First-principles data

RbAu3NI (space group P3m1) | GGA-PBE (remark: doubtful) | electronic density of states near the Fermi level (within about 0.2 eV): 0.036 states/eV per atom
Ru2FeSn (space group Fm-3m), -1.2% biaxial strain parallel to (001) | LDA | electronic density of states near the Fermi level (within about 0.2 eV): 0.867 states/eV per atom | average band velocity magnitude at E_F: 2.922 10⁵ m/s | DOS spin polarization near E_F: 35.33 % | largest single-site spin moment (m_max): 2.923 μ_B; vs experiment: Ru2FeSn (Fm-3m): ordered moment = 3.16 μB (for Fe, at 15 K, by neutron diffraction, on a powder)
LiMgAuSn (space group F-43m) | SCAN | electronic density of states near the Fermi level (within about 0.2 eV): 0.131 states/eV per atom
W4Mo3 (space group C2/m) | PW91 | electronic density of states near the Fermi level (within about 0.2 eV): 0.542 states/eV per atom
Cu3Au-type ScIr3 | GGA-PBEsol | electronic density of states near the Fermi level (within about 0.2 eV): 1.021 states/eV per atom | average band velocity magnitude at E_F: 4.028 10⁵ m/s | G_Hill: 128.0 GPa | aggregate Young's modulus Y (VRH): 332.2 GPa | c11: 372.7 GPa | c12: 224.8 GPa
hcp Ru (space group P63/mmc) | RPBE | electronic density of states near the Fermi level (within about 0.2 eV): 0.841 states/eV per atom | average band velocity magnitude at E_F: 6.626 10⁵ m/s
NbNiGe2Si2 (space group C2) | GGA-PBE | electronic density of states near the Fermi level (within about 0.2 eV): 0.723 states/eV per atom
MnFeCo2Ni4 (space group Pmm2), +1.5% shear deformation between [010] and [001] | GGA-PBEsol | electronic density of states near the Fermi level (within about 0.2 eV): 0.986 states/eV per atom | DOS spin polarization near E_F: -8.75 % | largest single-site spin moment (m_max): 2.901 μ_B | elastic strain energy: 1.125 meV atom⁻¹ | shear stress: 2.284 GPa
hafnium diselenide (HfSe2) (space group Fm-3m) | WC | electronic density of states near the Fermi level (within about 0.2 eV): 0.297 states/eV per atom | average band velocity magnitude at E_F: 5.376 10⁵ m/s
CoPtNi2Si4 (space group Pm) | GGA-PBEsol | electronic density of states near the Fermi level (within about 0.2 eV): 0.287 states/eV per atom
titanium aluminide (TiAl) (space group P-6m2) | GGA-PBEsol | electronic density of states near the Fermi level (within about 0.2 eV): 1.298 states/eV per atom | average band velocity magnitude at E_F: 2.894 10⁵ m/s | largest single-site spin moment (m_max): 0.000 μ_B
ZnTiIr2 (space group Fm-3m), -0.8% biaxial strain parallel to (111) | GGA-PBE (remark: doubtful) | electronic density of states near the Fermi level (within about 0.2 eV): 0.103 states/eV per atom